DFT results

compound & symmetry & case & measured & functional & volume [Å³/atom] \\
\hline
ZnBiS & Pnma & - & - & DFT (LDA) & 25.7 \\
LaIrGe & I41md & -0.8% uniaxial strain along [001] & - & DFT-r2SCAN & 22.7 \\
theta-tantalum nitride & - & (0001) in-plane biaxial strain of +1.5% & unstrained TaN (P-6m2): volume = 10.78 Å³/atom (diffraction) & SevenNet-0 (machine-learned potential) & 11.2 \\
rhombohedral ScInO$_{3}$ & No. 161 & - & - & CHGNet 0.3.0 (machine-learned potential) & 12.6 \\
monoclinic Pb$_{4}$S$_{2}$SeTe & No. 6 & - & - & r2SCAN+rVV10 & 29.8 \\
Ni5AuZn6 & Pmmm & -0.5% uniaxial strain along [100] & - & DFT-PBEsol & 12.1 \\
Ta3SnTe6 & P63/mcm & - & - & MACE-MPA-0 (machine-learned potential) & 29.6 \\
trigonal Ge$_{2}$Sb$_{2}$O$_{5}$ & No. 164 & - & - & rev-vdW-DF2 & 14.8 \\
tetragonal Ba$_{2}$SbNbO$_{6}$ & No. 123 & - & - & MACE-MPA-0 (machine-learned potential) & 15.5 \\
tetragonal Ta$_{2}$O$_{5}$ (tantalum pentoxide) & No. 139 & at 5 gigapascals & Ta2O5 (Pmmm) at ambient pressure: volume = 12.73 Å³/atom (diffraction) & DFT-PBE & 18.2 \\
trigonal In$_{6}$PAs$_{5}$ & No. 156 & (0001) in-plane biaxial strain of -1.2% & - & DFT-PBEsol & 27.3 \\
hexagonal InBN$_{2}$ & No. 187 & - & - & r2SCAN+rVV10 & 14.1 \\